α-gallium mononitride, +0.75% biaxial strain in the (0001) plane
functional: GGA-PBEsol
remark: without LO-TO splitting
highest zone-center phonon: 671 cm-1
experimental value: unstrained GaN (P63mc): highest zone-centre phonon 692 cm⁻¹ (300 K, inelastic x-ray scattering)

hexagonal trisodium antimonide
functional: PBE+D3(BJ)
electron effective mass: 0.06 m_e

Ba2MnVO6 (Pmm2), +3% biaxial strain in the (001) plane, other dimensions held
functional: GGA-PBEsol
mean distance to the nearest neighbour: 2.059 Å
shortest distance from Mn to its first shell of neighbours: 1.976 Å
longest distance from Mn to its first shell of neighbours: 2.150 Å

Hf2TiS6 (C2/m), -1% biaxial strain in the (001) plane
functional: DFT-LDA
volume: 19 Å³/atom

MoRe (P3m1), at 4 GPa
functional: GGA-PBE
theoretical band gap: 0.0 eV
experimental value: MoRe (phase not stated) at ambient pressure: band gap 0 eV (a metal, no gap)

Re3B (Cmcm), -2.25% biaxial strain in the (001) plane
functional: GGA-PBE
theoretical band gap: 0.0 eV
experimental value: unstrained Re3B (Cmcm): band gap 0 eV (a metal, no gap)

FeMn3Zn4 (P4/mmm)
functional: r2SCAN meta-GGA
density of states within about 0.2 eV of the Fermi level: 0.570 states/eV per atom
spin polarisation near the Fermi level: -54.82 %
largest spin moment on one atom: 3.400 μB

CaHgF2I2 (R-3m)
functional: GGA-PBE
density: 4.002 g/cm³
mean distance to the nearest neighbour: 2.352 Å
lattice constant a: 5.991 Å
lattice constant c: 21.32 Å
mean distance from the Hg site to its 2 nearest neighbours: 2.623 Å

Li2RhIn (F-43m)
functional: PW91
volume: 16 Å³/atom

HfSSe, 2D sheet
functional: HSE06@PBE
theoretical smallest direct gap: 2.622 eV

Li2NbTaO6 (R-3), R-3 order with 0% unlike pairs
functional: GGA-PBEsol
remark: doubtful: it includes the strain energy of another functional's geometry
formation energy: -2.7 eV/atom

PbZnSeTe (R3m)
functional: GGA-PBE
lowest optical phonon at the zone centre (negative if imaginary): -31.13 cm⁻¹

Na2Mn3VO8 (R-3m)
functional: GGA-PBEsol
density: 4.325 g/cm³
mean distance to the nearest neighbour: 1.970 Å
lattice constant a: 5.939 Å
lattice constant c: 14.70 Å
mean distance from the Na site to its 4 nearest neighbours: 2.118 Å

CsAgF3 (I4/mcm), +1.6% biaxial strain in the (001) plane
functional: CHGNet 0.3.0 (machine-learned potential)
energy relative to the unstrained cell: 0.079 meV/atom
mean in-plane stress, positive in tension: 0.123 GPa

Ba3Fe4Ge16 (I4/mmm)
functional: GGA-PBE
largest spin moment on one atom: 0.420 μB

LaScTa2O8 (Cm)
functional: MACE-MPA-0 (machine-learned potential)
lowest optical phonon at the zone centre (negative if imaginary): 64.31 cm⁻¹

stishovite (SiO2) (P42/mnm)
functional: BKS (force field)
energy relative to the P1 structure: -271.2 meV/atom

Pb2TiBiO6 (Fm-3m)
functional: r2SCAN meta-GGA
density of states within about 0.2 eV of the Fermi level: 0.193 states/eV per atom

CdIn2Se4 (cadmium indium selenide) (P-42m), -1.2% uniaxial strain along [100]
functional: PBE0
theoretical band gap: 2.5 eV
experimental value: unstrained CdIn2Se4 (α, P-42m): band gap 1.55 eV (indirect, photoconductivity)

Bi2Sb4Se6Te3, 2D sheet
functional: MACE-MPA-0 (machine-learned potential)
formation energy: -0.3 eV/atom

HfZrO4 (C2/m), -0.5% biaxial strain in the (010) plane
functional: GGA-PBE
theoretical band gap: 3.5 eV

HfTaNb2Si4 (Pmmm)
functional: r2SCAN meta-GGA
remark: doubtful: it includes the strain energy of another functional's geometry
formation energy: -0.3 eV/atom

H4ScNF4 (I4/mcm), at 2 GPa
functional: DFT-LDA
electron effective mass: 0.58 m_e

rhombohedral LaAlO3 (R-3c), +3% uniaxial strain along [0001], other dimensions held
functional: SevenNet-l3i5+D3(BJ) (machine-learned potential)
energy relative to the unstrained cell: 11.11 meV/atom
uniaxial stress, positive in tension: 10.59 GPa